Computed values

BiSb3S6, 2D slab, +2% in-plane uniaxial strain perpendicular to the shortest lattice vector; PBE0@PBE (remark: doubtful); ionization energy 6.25 eV
B2SbAs (P-4m2); LDA; computed band gap 0.80 eV
TiGa2AlP4 (Pm, monoclinic), same cell size and shape as InGa2AlP4; r2SCAN; density of states within about 0.2 eV of the Fermi level 0.371 states/eV per atom; spin polarisation near the Fermi level 92.67 %; largest spin moment on one atom 0.789 μB
Fe2V2O7 (Fdd2); PBE+U; formation energy -2.10 eV/atom
ScPb2TaO6 (Pmm2, orthorhombic); LDA (remark: doubtful); hole mass (harmonic mean over directions) 0.682 m_e
KNaH4N2 (Pm); r2SCAN; lattice constant a 4.612 Å; lattice constant b 3.623 Å; lattice constant c 5.887 Å; density 1.612 g/cm³; mean distance to the nearest neighbour 1.397 Å; β of the conventional cell 99.64 °
InGaTe2 (P63mc); PBE+D3(BJ) (remark: doubtful: the gap is so narrow that the bands may be crossed or inverted); computed smallest direct gap 0.231 eV
Pd3PtGe2Sn2 (Pm, monoclinic); SevenNet-l3i5 (machine-learned potential); bulk modulus 108 GPa
TiSnS3Se (P3m1, trigonal), (0001) biaxial strain, ε = -4.5%; PBE+D3(BJ); lattice constant a 3.394 Å; lattice constant c 11.85 Å; density 4.798 g/cm³; mean distance to the nearest neighbour 2.478 Å; shortest distance from Se to its first shell of neighbours 2.553 Å; longest distance from Se to its first shell of neighbours 2.553 Å
Al5P2As2Sb (I-4m2, tetragonal); PBE; hole mass (harmonic mean over directions) 0.397 m_e
wurtzite mercury sulfide (P63mc, hexagonal); PBE; volume 27.1 Å³/atom; vs experiment: HgS (F-43m): volume 25.05 Å³/atom (diffraction)
GeSi3 (C2/m, monoclinic); HSE06@PBE; computed band gap 1.06 eV
In5P4Sb (I-4m2), -2% uniaxial strain along [100]; GFN1-xTB (tight binding); energy relative to the unstrained cell 2.147 meV/atom; uniaxial stress, positive in tension -1.248 GPa
NaZnP (P4/nmm, tetragonal); PBE+SOC (remark: doubtful: it includes the strain energy of another functional's geometry); formation energy -0.44 eV/atom
titanium disulfide (P-3m1, trigonal), (0001) biaxial strain, ε = -1.5%; PBE+D3(BJ); strain normal to the (0001) plane 0.622 %
CaMgPI (R3m, rhombohedral), same cell size and shape as CaMgPBr; PBE+D3(BJ); computed band gap 1.83 eV